DFT results

GaNV₂(101̄2) surface (P6₃/mmc); r2SCAN; workfunction: 3.82 eV
In₆O₁₂Te (R3̄); HSE06; calculated bandgap energy: 2.99 eV
Ge₂Ni₂Zn(0001) surface (P3̄m1), spin-unpolarized; r2SCAN; workfunction: 5.05 eV
Al₁₄O₃₃Sr₁₂ (I4̄); r2SCAN; self-trapped hole level depth: 2.43 eV; self-trapping energy for holes: 1.18 eV
As₈Ge₁₅P₂₄TiZn₁₆ (P1), wavelength: 850, thickness: 1000, diameter: 30, bias: 2, gap: own, bands: semilocal; a photodiode's simulation (drift-diffusion, with r2SCANh's gap and AMSET on r2SCAN's bands); photodiode 3 dB bandwidth: 9.03 GHz; photodiode quantum efficiency (QE) at 850 nm: 2 %; bandwidth-efficiency product (BEP): 0.20 GHz; photodiode saturation current density: 1507.0 A/cm²
O₂₄RhSn₁₁ (Pmmm); r2SCAN; volume per atom: 12.0 Å³/atom
HfGeSe3 (R-3); r2SCAN+rVV10; E_f: -0.90 eV/atom
GaLa₂Te (Cmcm), neutral Vac_{Te}, Te-rich chemical potentials; r2SCAN+rVV10; energy of formation: 4.38 eV
Cu₃InO₆ (Cmmm), neutral Vac_{O}; r2SCAN; vacancy-induced change in total magnetic moment: 0.00 μ_B
Bi₂CaO₆ (P3̄1m); DD-r2SCANH with spin-orbit coupling; smallest vertical gap relative to the band gap Eg, both from DD-r2SCANH: 0.26 eV
CrPd6Te2 (I4mm), (001) surface; r2SCAN; surface energy: 0.37 J m⁻²
MnNi6As (P4/mmm); r2SCAN; calculated density: 8.91 g/cm^3; energy above the lowest-energy combination of other phases: 24 meV per atom; DOS(EF): 0.56 per eV per atom
Ce₄Ga₁₆Ni₃ (P4/mmm); r2SCAN; calculated density: 7.37 g/cm^3; energy above the lowest-energy combination of other phases: 41 meV per atom; cohesive energy Ec: 3.81 eV/atom; DOS(EF): 0.51 per eV per atom
Ba2PO3N (Pnma); r2SCANh; E_f: -2.63 eV/atom
Ag₂MgSiTe₄ (I4̄2m); r2SCAN; calculated density: 5.16 g/cm^3; energy above the lowest-energy combination of other phases: 18 meV per atom; cohesive energy Ec: 2.98 eV/atom
As₃Be₂Ge₂P (C2), vanadium incorporated on the Ge sublattice; the study of a defect in HSE06 (with r2SCAN's lattice and size correction); HSE06 defect acceptor level above the VBM: 0.07 eV; deepest defect level from the nearest band edge (HSE06): 0.07 eV
B₂NiO₆Sn (P2/c); r2SCAN+U; volume per atom: 9.5 Å³/atom
CaB2C2 (I4/mcm); the study of doping limits (r2SCAN+rVV10, against HSE06's band edges); n-type Fermi-level limit below EC: -1.88 eV; p-type pinning energy relative to the VBM: -0.25 eV
O₄Te₂Zr₃ (I4/mmm), neutral Vac_{O}, O-rich chemical potentials; r2SCAN; energy of formation: 5.62 eV
AsBe₂Ge₂P₃ (C2); a search for surface states (r2SCAN+rVV10) (remark: may differ on a face or cut of like energy); calculated Eg(surface, semilocal): 0.54 eV
AuNa₂Sb (Cmcm); r2SCAN; magnetic moment: 0.00 Bohr magnetons per atom
As₂Ge₂Te₅ (P3̄m1); r2SCAN+rVV10; volume per atom: 27.4 Å³/atom
YCu3Ni4O12 (Im-3), (100) surface; r2SCAN; surface energy: 1.61 J m⁻²
anatase (O₂Ti), Coᵢ; the study of a defect (r2SCAN, against HSE06's band edges); E_form (mid-gap Fermi level, growth conditions favoring the defect): -1.51 eV; energy to form the interstitial from its elemental reservoir at a mid-gap Fermi level: -1.51 eV
Ba₂Bi₃O₉Rb (P3̄m1); r2SCAN; E_f: -1.77 eV/atom
AgInS₂ (Pna2₁); r2SCAN; volume per atom: 24.6 Å³/atom; vs expt.: volume = 24.22 Å³/atom (diffraction)
GeLa₂Pt₃(011̄5) surface (R3̄m); r2SCAN; surface energy: 1.02 J m⁻²
CaMnC (P42/nnm); r2SCAN+rVV10; shear modulus G: 46 GPa; modulus of elasticity: 114 GPa
O₈SeTe₃ (P1̄); r2SCAN+rVV10; volume per atom: 14.6 Å³/atom; vs expt.: volume = 14.64 Å³/atom (diffraction)
Ag2PdPt3S8 (P2/m); r2SCAN+rVV10; E_f: -0.36 eV/atom
CaO₃ (Aea2), Na_{Ca}; the study of a defect (r2SCAN, against HSE06's band edges, with one trapped carrier's self-interaction removed); E_form (mid-gap Fermi level, growth conditions favoring the defect): -1.06 eV; mid-gap defect formation energy minimised over sites and allowed chemical potentials: -1.06 eV
CaIr2O6 (P-31m); r2SCAN; E_f: -1.40 eV/atom